tetragonal NaNbO3 [P4/mbm] by MACE-MPA-0+D3(BJ) (machine-learned potential) -> K_0 138 GPa [measured: NaNbO3 (Pbcm): bulk modulus = 157.5 GPa (298 K)]
SnAsSe3, sheet by HSE06 -> ionization potential 5.43 eV
K3P [P63/mmc], (0001) surface, 10.1 Å film by HSE06@PBE -> electron affinity 1.73 eV
(001)-oriented HfO2 surface [Pbca], 15.1 Å thick film by HSE06@PBE -> calculated minimum direct band gap 5.195 eV [measured: bulk HfO2 (monoclinic, P21/c): smallest direct gap = 5.61 eV (powder, 300 K, diffuse reflectance)]
(001)-oriented CoCu5 surface [P2/m], 12.4 Å thick film by GGA-PBEsol -> WF 4.96 eV
TiO2 [Pnma] by HSE06 -> calculated minimum direct band gap 4.692 eV [measured: TiO2 (anatase, I41/amd): smallest direct gap = 3.5 eV]
Mo6PtAl [Pm-3], Cu incorporated on the Pt sublattice, on 1 of 4 sublattice sites by r²SCAN -> DOS within ~0.4 eV of E_F 0.636 states/eV per atom
NbMoSe4 [P-6m2], As substituting for Se (next to 3 Nb), 6.25% As by GFN1-xTB (tight binding) -> DOS within ~0.4 eV of E_F 0.641 states/eV per atom
SrCd3F8 [Pm-3m] by PET-MAD-S 1.6 (machine-learned potential) -> K_0 101 GPa
NiRu3Si8 [Pm-3m] by GGA-PBEsol (remark: doubtful: it includes the strain energy of another functional's geometry) -> mixing enthalpy with respect to Fm-3m NiSi2 and Fm-3m RuSi2 -38.62 meV per atom
Co3GaSnS2 [R-3m], Zn incorporated on the Ga sublattice, on 1 of 4 sublattice sites by GGA-PBE (remark: doubtful: it includes the strain energy of another functional's geometry) -> energy of substitution 0.40 eV
Sn3Ge5 [R3] by rev-vdW-DF2 -> DOS within ~0.4 eV of E_F 0.416 states/eV per atom
(111)-oriented NiAg3 surface [Pm-3m], 9.0 Å thick film by GGA-PBEsol (remark: doubtful) -> DOS within ~0.2 eV of E_F 0.534 states/eV per atom
RhIrO4 [Cmmm], neutral O monovacancy (next to 1 Ir and 2 Rh), 24 atoms per supercell by GGA-PBE -> DOS within ~0.4 eV of E_F 0.557 states/eV per atom
low cristobalite (SiO2), (001)-oriented surface, 7.0 Å thick film by HSE06@PBE -> electron affinity 3.97 eV [measured: SiO2 (phase not stated): electron affinity = 0.9 eV]
(11-20)-oriented SrLi4CTe surface [R3m], 10.6 Å thick film by r2SCAN+D3(BJ) (remark: doubtful: it includes the strain energy of another functional's geometry) -> γ_surf 0.43 J/m^2
(11-20)-oriented GeSiCSn surface [P3m1], 3.7 Å thick film by GGA-PBEsol -> mean NN distance 1.996 Å, separation of the film's two opposite outermost atomic planes 2.920 Å, smallest interatomic separation 1.776 Å
hcp Cu by GGA-PBE -> DOS within ~0.2 eV of E_F 0.334 states/eV per atom, ⟨v_F⟩ 9.582 10⁵ m/s
(100)-oriented GaAl2N2As surface [P2_1], 5.2 Å thick film by HSE06@PBE -> calculated E_gap 2.27 eV
Mg3Cd, (0001) film, about 10 Å thick, with Pd for the outermost Cd by GGA-PBE -> mean NN distance 2.919 Å, vertical height h between the lowest and highest atoms 7.701 Å, nearest-neighbor distance between a substituted site and the rest of the film 2.717 Å
In2Ga8As5Sb5 [P1] by GGA-PBEsol -> a-axis length 4.232 Å, b lattice parameter 7.320 Å, c 17.42 Å
Y3Sc2Al2N7 [R3m], S incorporated on the N sublattice (site 2 of 7), on 1 of 21 sublattice sites by HSE06 -> calculated largest E_g near the Fermi energy 1.137 eV, calculated electronic gap between occupied and empty levels 0.000 eV
(10-10)-oriented TaW2 surface [P-3m1], 7.9 Å thick film by EAM (force field) -> γ_surf 2.82 J/m^2
Mg2SnSiO6 [R3], neutral interstitial O, pure-element reservoirs, 40-atom supercell by LDA (remark: doubtful: it includes the strain energy of another functional's geometry) -> E_form 1.54 eV